1. PdNiIn$_3$ in P3m1: PBEsol electronic density of states near the Fermi level (within about 0.2 eV) 0.307 states/eV per atom
2. Co$_3$Si$_2$ in P-6m2, lattice fixed to that of Ru$_3$Si$_2$: AM05 electronic density of states near the Fermi level (within about 0.2 eV) 1.392 states/eV per atom, spin polarization near the Fermi level -55.21 %, maximum local spin moment 1.074 μB
3. CuCl$_2$ in Fm-3m: PBE+D3 electronic density of states near the Fermi level (within about 0.2 eV) 1.536 states/eV per atom, Fermi velocity averaged over the Fermi surface 1.752 10⁵ m/s
4. HfWSi$_4$ in Amm2, lattice fixed to that of TiWSi$_4$: LDA electronic density of states near the Fermi level (within about 0.2 eV) 0.422 states/eV per atom
5. NbSn$_2$S$_6$ in P-3m1: r2SCAN electronic density of states near the Fermi level (within about 0.2 eV) 0.257 states/eV per atom
6. L10 FePt in P4/mmm: PBE+rVV10L electronic density of states near the Fermi level (within about 0.2 eV) 0.662 states/eV per atom, Fermi velocity averaged over the Fermi surface 5.079 10⁵ m/s, spin polarization near the Fermi level -39.59 %, maximum local spin moment 2.925 μB; vs expt.: ordered moment 2.8 μB (for Fe, by neutron diffraction, on a bulk sample)
7. ordered Ta$_{0.5}$Nb$_{0.5}$N in P3m1: r2SCAN electronic density of states near the Fermi level (within about 0.2 eV) 0.230 states/eV per atom, Fermi velocity averaged over the Fermi surface 3.410 10⁵ m/s
8. Mn3NiN in P4/mmm: PBE electronic density of states near the Fermi level (within about 0.2 eV) 0.877 states/eV per atom, spin polarization near the Fermi level 54.27 %, maximum local spin moment 2.754 μB
9. Cu2HN in R3m: r²SCAN+rVV10 electronic density of states near the Fermi level (within about 0.2 eV) 0.128 states/eV per atom
10. BiNbSe$_4$ in P-6m2, -1.2% equibiaxial strain in (0001): LDA electronic density of states near the Fermi level (within about 0.2 eV) 0.840 states/eV per atom
11. MgAgCu in Imma: PBE (remark: doubtful: the cell isn't fully relaxed) electronic density of states near the Fermi level (within about 0.2 eV) 0.391 states/eV per atom
12. ordered TiGa$_{0.5}$Al$_{0.5}$ in P4/mmm: LDA electronic density of states near the Fermi level (within about 0.2 eV) 0.821 states/eV per atom, Fermi velocity averaged over the Fermi surface 3.477 10⁵ m/s